Simulation summary

Q: What does DFT (PBEsol) give for a neutral Mo vacancy in Mo6BiSe8 in R-3 (30-atom cell)?
A: The average DOS within approximately ±0.4 eV of the Fermi level is 0.439 states/eV per atom.

Task: estimate the DFT (PBEsol) result for a neutral vacancy on the La sublattice (next to 6 B, 2 La and 12 Ni) in BGaLaNi$_3$ in P$\bar{3}$1m, #162 (36-atom cell, from the pure elements).
Answer: E$_f$ 1.74 eV

Task: estimate the N12 result for Pb at the Sn position in Ga$_2$Sc$_5$Sn in Fmmm, #69 (1 in 4).
Answer: average DOS within approximately ±0.4 eV of the Fermi level 1.161 states/eV per atom

Q: What does PBEsol+SOC give for C$_4$CoNb$_3$ in Pm$\bar{3}$m, #221?
A: The average DOS within approximately ±0.4 eV of the Fermi level is 0.507 states/eV per atom, the maximum local spin moment is 0.282 μB and the maximum absolute m$_{orb}$ over all atomic sites is 0.019 μB.

Task: estimate the DFT-LDA result for GaRu in P4/mmm, #123 (under -1.5% of biaxial strain in the (001) plane).
Answer: average DOS within approximately ±0.4 eV of the Fermi level 0.807 states/eV per atom

Task: estimate the HISS result for titanium monosulfide in P$\bar{6}$m2, #187.
Answer: average DOS within approximately ±0.4 eV of the Fermi level 0.113 states/eV per atom

Q: What does HSE06 hybrid DFT give for the (11-20) surface of Ti2PdN in P63/mmc (7.4 Å film)?
A: The average DOS within approximately ±0.2 eV of the Fermi level is 0.536 states/eV per atom.

Task: estimate the HISS result for As substituting for Ge in a sheet of GeSbTe3 (25% As) (remark: doubtful).
Answer: average DOS within approximately ±0.4 eV of the Fermi level 0.349 states/eV per atom

Q: What does DFT-LDA give for neutral antisite S on the Te sublattice (site 2 of 3) in SSe$_2$Te$_3$Zn$_6$ in Cm, #8 (24-atom cell, from the pure elements) (remark: doubtful: it includes the strain energy of another functional's geometry)?
A: The E$_f$ is -0.56 eV.

Task: estimate the HSE06 hybrid DFT result for rock-salt lead selenide.
Answer: G$_{VRH}$ 30.00 GPa, isotropic Young's modulus in the Voigt–Reuss–Hill (VRH) scheme 75.23 GPa, C11 126.4 GPa, C12 13.18 GPa, C44 19.04 GPa and Poisson's ratio ν$_H$ in the Hill approximation 0.254
As measured, it has a shear modulus of 26.2 GPa (isotropic average of measured elastic constants), a Young's modulus of 64.8 GPa, a C11 of 124 GPa (cubic), a C12 of 19.8 GPa (rock salt, 195.8 K), a C44 of 15.91 GPa (298 K) and a Poisson's ratio of 0.27 (polycrystal).

Task: estimate the r2SCAN meta-GGA result for a Ga$_3$NPSb(100) slab in Imm2, #44 (3.7 Å film).
Answer: nearest-neighbor distance averaged over all atoms 2.139 angstrom, slab thickness between the outermost nuclei 4.688 angstrom and closest atom–atom distance 1.844 angstrom

Task: estimate the r2SCAN meta-GGA result for neutral antisite Co on the Mn sublattice in Co$_3$Mn in P$\bar{6}$m2, #187 (36-atom cell).
Answer: average DOS within approximately ±0.4 eV of the Fermi level 0.922 states/eV per atom, spin polarization near E$_F$ -67.65 %, net magnetic moment of the simulation cell (spin only) 77.35 μB and maximum local spin moment 3.545 μB

Q: What does AM05 give for Fe at the Ge position in GeO$_8$Zr$_3$ in I$\bar{4}$2m, #121 (1 in 4) (remark: doubtful: it includes the strain energy of another functional's geometry)?
A: The substitution energy E$_{sub}$ is 2.26 eV.

Q: What does r²SCAN+D3(BJ)-ATM give for a Ca$_2$In$_2$NSr$_2$(110) slab in I4$_1$/amd, #141 (5.5 Å film)?
A: The electron work function is 2.76 eV.

Task: estimate the HSE06 hybrid DFT result for Cd2ZnTe3 in Cc.
Answer: atomic volume 33.1 Å^3/atom

Task: estimate the DFT (PBEsol) result for a BaIrRhSn$_2$(100) slab in I$\bar{4}$m2, #119 (8.9 Å film).
Answer: surface formation energy 1.04 J/m²